With HSE, we obtain for Co2Pt (space group Cmcm) (spins parallel) a largest spin moment on one atom of 2.267 μB. With HSE, we obtain for Ni₂Cu₄SiGeO₁₀ (space group Cm) (uniaxial strain ε = +2.25% along [001]) a largest spin moment on one atom of 1.735 μB. Calculations on NiPdCo₄ (space group P6̄m2) with EAM (force field) yield a shear modulus (Hill average) of 57.71 GPa, a Young's modulus (Hill average) of 155.9 GPa, an elastic constant C11 of 258.6 GPa, an elastic constant C12 of 153.9 GPa, an elastic constant C13 of 115.7 GPa and an elastic constant C33 of 282.8 GPa. Calculations on WHgO₄ (space group C2/c) with r²SCAN yield a theoretical band gap of 2.4 eV. With HSE, we obtain for Co₂Nb (space group P6₃/mmc) ((0001) in-plane biaxial strain of +1.6%) (remark: doubtful: the cells may be in different spin or electronic states, so their differences needn't come from the stated change) a net moment of 1.5 μB/atom. With HISS, we obtain for Pb₅GaMn₆Zr (space group P6̄m2) (in the ZrMn₆GaGe₅ lattice) a density of states within about 0.4 eV of the Fermi level of 0.436 states/eV per atom, a spin polarisation near the Fermi level of -22.62 % and a largest spin moment on one atom of 3.240 μB. Calculations on Rb2NiCl5 (space group I4mm) with r²SCAN yield a net moment of 0.1 μB/atom. Calculations on ZnPbTi4N2 (space group P-6m2) with rev-vdW-DF2 yield a density of states within about 0.2 eV of the Fermi level of 0.623 states/eV per atom. Calculations on SnCuYS₃ (space group P2₁/m) with HSE yield a lattice constant a of 4.022 Å, a lattice constant b of 10.25 Å, a lattice constant c of 6.705 Å, a density of 4.597 g/cm³, a mean distance to the nearest neighbour of 2.465 Å and a β of the conventional cell of 106.2 °. Calculations on InPt₂U (space group I4/mmm) ((001) in-plane biaxial strain of +3%) with OFR2 yield a net moment of 0.0 μB/atom. Calculations on CuAuNa₂Se₂ (space group C2/m) with LDA yield a volume of 23 Å³/atom. Calculations on YMg₂AsO₆ (space group R3) (R3-ordered, unlike-pair fraction 23%) with mBEEF yield an energy of formation of -2.7 eV/atom. Calculations on AuZnNi₈Lu₂ (space group P4̄m2) with r²SCAN yield a density of 11.33 g/cm³, a mean distance to the nearest neighbour of 2.524 Å, a lattice constant a of 4.820 Å, a lattice constant c of 6.823 Å and a mean distance from the Lu site to its 16 nearest neighbours of 2.860 Å. Calculations on hexagonal InNi₃ (at 16 GPa) with HSE yield a net moment of 0.4 μB/atom. With PET-OMAD-S (machine-learned potential), we obtain for VTiN₂ (space group R3̄m) (uniaxial strain ε = -2.4% along [112̄0]) a volume of 9 Å³/atom. Calculations on C14 Laves phase Cr₂Ti ((0001) in-plane biaxial strain of -2%) with r²SCAN+rVV10 yield a volume of 13 Å³/atom. Experiment gives unstrained Cr2Ti (P63/mmc) a volume of 14.05 Å³/atom (diffraction).